DFT results

[HSE06] chalcopyrite CdP2Si: calculated minimum direct band gap = 2.01 eV, calculated band gap with SOC = 2.00 eV; vs experimental value: smallest direct gap = 2.71 eV (chalcopyrite, 90 K, thermoreflectance), band gap = 2.2 eV
[HSE06] BaO5PdTb2 (Pnma, orthorhombic) (remark: 4f levels left out): calculated minimum direct band gap = 3.46 eV
[HSE06] As2Li3Na3 (Cmce, orthorhombic): calculated minimum direct band gap = 1.36 eV
[HSE06] Mg3S4V (P-6m2, hexagonal): calculated minimum direct band gap = 3.20 eV
[HSE06] Ca4FKNa4O16V4 (I-4, tetragonal): calculated minimum direct band gap = 5.50 eV
[HSE06] GeIr2Te3 (P21, monoclinic): calculated minimum direct band gap = 0.89 eV
[r2SCAN+rVV10] GeSe2 (I41/a, tetragonal): calculated minimum direct band gap = 1.55 eV, calculated band gap with SOC = 1.51 eV; vs experimental value: GeSe2 (P21/c): band gap = 2.5 eV (crystalline); GeSe2 (amorphous): optical gap = 2.2 eV (optical absorption)
[HSE06] GeHg2Te4 (I-42m, tetragonal): calculated minimum direct band gap = 1.15 eV; vs experimental value: GeHg2Te4 (I-4): band gap = 0.4 eV (polycrystal, Goldsmid-Sharp estimate from the measured Seebeck maximum)
[HSE06] matlockite-type BiClO: calculated minimum direct band gap = 4.12 eV; vs experimental value: smallest direct gap = 3.5 eV (298 K, optical absorption)
[HSE06] Ca2Ge2N6Sr3 (C2/m, monoclinic): calculated minimum direct band gap = 3.24 eV
[HSE06+D3] Be5F12LiNO (P1, triclinic): calculated minimum direct band gap = 4.56 eV, theoretical density = 2.17 g/cc, decomposition energy ΔE_d (compound minus competing phases) = 20 meV/atom
[HSE06] CdCl3K (Pnma, orthorhombic): calculated minimum direct band gap = 4.03 eV